DFT (LDA) gives FeTe (Cmme) (-2.4% equibiaxial strain in (001)) a net magnetic moment of 0.0 μB/atom.
DFT-PBEsol gives PdMn (Pm-3m) (on the lattice of NiMn) a net magnetic moment of 2.0 μB/atom.
DFT-r2SCAN predicts that PdNi₃ (Fm-3m) (at 8 GPa) has a net magnetic moment of 0.6 μB/atom. In the lab, Ni0.75Pd0.25 (alloy, Fm-3m) at ambient pressure shows a saturation moment per atom of 0.59 μB.
DFT-PBE predicts that FePtAs (P-62m) (on the lattice of FePtP) has a net magnetic moment of 0.8 μB/atom.
DFT-PBEsol gives TlErSe₂ (R-3m) a net magnetic moment of 0.7 μB/atom.
PBE+D3(BJ) predicts that VTiS₄ (P-3m1) (-1.6% equibiaxial strain in (0001)) has a net magnetic moment of 0.1 μB/atom.
DFT-PBE predicts that CuCo₂ (I4/mcm) has a net magnetic moment of 1.1 μB/atom.
DFT-r2SCAN gives NiBa₂SeO₆ (Fm-3m) a net magnetic moment of 0.0 μB/atom.
DFT-PBEsol predicts that NiCo₁₁Mo₂Ta₂ (Amm2) (-2.25% equibiaxial strain in (001)) has a net magnetic moment of 0.1 μB/atom.
DFT-PBEsol gives Pd₃FeMn₂ (Cmmm) a net magnetic moment of 1.9 μB/atom.
PBE+U predicts that Cr₂Cd₃Si₄O₁₄ (C2) has a net magnetic moment of 0.3 μB/atom.
DFT (LDA) gives KMoIn2F6 (Fm-3m) a net magnetic moment of 0.3 μB/atom.
DFT-PBE gives Co₆GeSi₅ (Pmm2) (under uniaxial strain of -2.25% in the [001] direction, other dimensions fixed) a net magnetic moment of 0.2 μB/atom.
DFT-PBEsol gives MoCrTi₄N₆ (C2/m) (under uniaxial strain of +3.6% in the [100] direction, other dimensions fixed) a net magnetic moment of 0.2 μB/atom.
DFT-PBEsol gives CoFe₂Pd (P-6m2) a net magnetic moment of 1.8 μB/atom.
DFT-PBE predicts that Sb₂FeAlO₆ (C2/m) (remark: doubtful) has a net magnetic moment of 0.2 μB/atom.
rVV10 gives Co2Au3In3 (P3m1) (-1.5% uniaxial strain along [0001]) a net magnetic moment of 0.4 μB/atom.
DFT-PBEsol gives Co₇Ir (Fmmm) a net magnetic moment of 1.4 μB/atom.
LAK predicts that Ag₂Ru (Fm-3m) has a net magnetic moment of 0.7 μB/atom.
DFT-r2SCAN gives RbKFe2F8 (Pmmn) a net magnetic moment of 0.0 μB/atom.
DFT-PBEsol gives SnFe₂PbO₆ (R3) (uniaxially strained by -1.6% along [0001]) a net magnetic moment of 0.0 μB/atom.
DFT-PBEsol gives VAsBr (Cmmm) (at 1 GPa) a net magnetic moment of 0.0 μB/atom.
DFT-PBE gives ordered VSSe₀.₅Te₀.₅ (P3m1) (lattice fixed to that of Mo₂S₂SeTe) a net magnetic moment of 0.3 μB/atom.
DFT-PBEsol gives PbVO3 (P4mm) (+2.25% biaxial strain in the (001) plane, other dimensions held) a net magnetic moment of 0.0 μB/atom.
DFT-r2SCAN predicts that beta-VAgO₃ (Cm) has a net magnetic moment of 0.0 μB/atom.
DFT-r2SCAN predicts that NiAgNa₂F₆ (P2₁/c) has a net magnetic moment of 0.2 μB/atom.
DFT-PBE gives Co2FeAl (Fm-3m) (+1% uniaxial strain along [001]) a net magnetic moment of 1.2 μB/atom. Measurements on unstrained Co2FeAl (L2_1, Fm-3m) find a saturation moment per atom of 1.23 μB.
DFT (LDA) gives a sheet of IrMoS4 a net magnetic moment of 0.0 μB/atom.
DFT-PBE gives L12 FeNi₃ (Pm-3m) a net magnetic moment of 1.2 μB/atom. In the lab, it shows a saturation moment per atom of 1.183 μB (magnetic induction).
DFT-PBE gives Fe₄YB₄ (P4₂/n) a net magnetic moment of 0.1 μB/atom.
DFT-PBEsol predicts that VKRb₂F₆ (Fm-3m) (uniaxially strained by -3.6% along [111]) has a net magnetic moment of 0.2 μB/atom.
rev-vdW-DF2 predicts that MoVSe₄ (P-6m2) has a net magnetic moment of 0.1 μB/atom.